Computed values

In experiments on Er (P63/mmc), the volume is 30.64 Å³/atom (diffraction). When Er [P63/mmc, hexagonal] is calculated with OFR2, the average volume per atom is 30.0 Å3/atom. When Sr2AlNbO6 [Fm-3m] is calculated with r2SCAN (remark: of the electrons alone, at long wavelengths), the refraction index is 2.06 and the optical birefringence is 0.000. In the lab, Pt5Se4 (P21/c) shows a formation enthalpy of -265.4 kJ/mol, or -0.3056 eV/atom (298 K). We ran r2SCAN on luberoite (Pt5Se4) and found that its formation energy per atom is -0.38 eV per atom. We ran vdW-DF3-opt2 on Cs2In2(Te4O10)(TeO3)2 [P-1] and found that its lattice parameter a is 5.831 Å, its unit cell dimension b is 7.733 Å, its c-axis length is 11.240 Å, its angle between the b and c axes is 79.55 degrees, its angle β between lattice vectors a and c is 89.35 degrees and its γ is 68.88 degrees. When portlandite Ca(OH)2 is calculated with r²SCAN+rVV10 (remark: the highest of several in any direction), the zone-centre longitudinal optic mode frequency is 3774 1/cm. In experiments on EuF2 (Fm-3m), the electronic permittivity is 2.42 (fluorite, 80 K). When EuF2 [Fm-3m] is calculated with B3LYP, the high-frequency relative permittivity is 2.40. We ran r2SCAN on Ba2Cu3O4Cl2 [I4/mmm, tetragonal] and found that its crystal cohesive energy is 4.46 eV per atom. When CuFeO2 (R-3m) is measured, the highest zone-centre phonon is 692 cm⁻¹ (delafossite 3R rhombohedral, single crystal, 300 K, polarized micro-Raman). When delafossite CuFeO2 is calculated with r²SCAN+U (remark: without LO-TO splitting), the highest Γ-point phonon frequency is 687 1/cm. In experiments on ErPO4 (I41/amd), the formation enthalpy is -1985 kJ/mol (powder, 298 K, oxide-melt drop solution calorimetry). We ran r²SCAN0 on tetragonal ErPO4 and found that its formation energy per atom is -3.42 eV per atom. In the lab, Fe3Al2Si4 (Cmcm) shows a = 3.669, b = 12.385, c = 10.147 Å (293 K, diffraction, on the paper's own axes). We ran revPBE on Fe3Al2Si4 [Cmcm, orthorhombic] and found that its lattice parameter a is 3.671 Å, its unit cell dimension b is 12.273 Å and its c-axis length is 10.122 Å. We ran HSE06+D3 on Be2C [Fm-3m] and found that its bulk elastic modulus is 225 GPa. When Y3Ga5O12 [Ia-3d, cubic] is calculated with r2SCAN, the formation energy per atom is -2.81 eV per atom. We ran r²SCAN+U+rVV10 with independent particles and G0W0's gap, at 589 nm on orthorhombic CuGeO3 (on the r2SCAN+U+rVV10 structure) and found that its refraction index is 1.94 and its optical birefringence is 0.152. When Ba2YCu3O7 [Pmmm] is calculated with LAK (remark: without LO-TO splitting), the highest Γ-point phonon frequency is 567 1/cm. As measured, NdB4 (P4/mbm) has a volume of 10.56 Å³/atom (diffraction). We ran PBE0 on NdB4 [P4/mbm, tetragonal] and found that its average volume per atom is 10.7 Å3/atom. We ran PBE0 on CrP4 [C2/c] and found that its calculated E_gap is 1.69 eV.